At the SevenNet-l3i5+D3(BJ) (machine-learned potential) level, an isolated sheet of rhombohedral InTe (space group R-3m) (1 layer) shows a cleavage energy of 0.3 J/m2. According to hybrid DFT (HSE06), rhombohedral ordered W0.5Mo0.5Se2 (space group R3m) has a computed widest gap near the Fermi level of 1.425 eV and a computed gap between filled and empty levels of 1.425 eV. When W0.5Mo0.5Se2 (monolayer, P63/mmc) is measured, the optical gap is 1.57 eV (monolayer, 300 K, photoluminescence).